At the rVV10 level, lacunar spinel GaV4S8 (#216) shows a lattice constant a of 9.724 Å. When it is measured, a = 9.665 Å (295 K, synchrotron powder X-ray diffraction).
At the r2SCAN level, strontium dioxide (SrO2) (#139) shows a cohesive energy of 4.56 eV per atom.
At the PBE+D3 level, spinel cadmium thiochromite (#227) (remark: D3 may have made this false) shows a calculated least direct gap of 0.76 eV.
At the RPBE level, Ba2V4Te3O18 (#15) (remark: it relaxed far from the starting structure) shows a volume of 18.1 Å³/atom. In the lab, Ba2V4Te3O18 (C2/c) shows a volume of 15.09 Å³/atom (293 K, diffraction).